Formula, Space group, System, Theory, Remark, Volume per atom [Å^3/atom], lab value
CrS, P63/mmc, -, vdW-DF2, not the ground state, 16.9, volume 14.81 Å³/atom (diffraction)
V6SnPb, Pm-3, -, DFT-PBEsol, -, 15.0, -
CdZn6Se7, R3m, -, PET-OMat-S (machine-learned potential), -, 24.5, -
Mo5Ge3, I4/mcm, uniaxially strained by -1.5% along [110], DFT-PBEsol, -, 14.7, -
Na2TlNbO4, I-42m, -, DFT (LDA), -, 15.3, -
InCuS, R-3m, -, DFT-PBEsol, -, 21.7, -
Ir5CuAl4, P4/mmm, -1% biaxial strain parallel to (001), MACE-MPA-0 (machine-learned potential), -, 13.4, -
Ta7Co6, R-3m, +0.5% biaxial strain parallel to (0001), SevenNet-l3i5 (machine-learned potential), -, 14.5, -
TaW3S2Se6, P-6m2, -, rev-vdW-DF2, -, 20.3, -
Sc6TeO12, R-3, P = 8 GPa, DFT-PBEsol, -, 10.8, -
C7H6Bi2, P21, -, r²SCAN+D3(BJ), -, 13.8, -
CaY2O4, Fd-3m, -, DFT-PBEsol, -, 15.5, -
Li6PO5Br, F-43m, -, DFT (r2SCAN), -, 10.8, -
Ti12AlSi5C6, P-62m, -, PET-OMAD-S (machine-learned potential), -, 12.7, -
SrCu2O2, I41/amd, -, rigid-ion Morse (force field), doubtful: it relaxed to a cell whose proportions differ from the given one's by over 8%, 13.7, -
ordered Hf0.5Ti0.5O2, I-4m2, -, DFT (r2SCAN), doubtful: two programs disagree under PBEsol, 12.6, -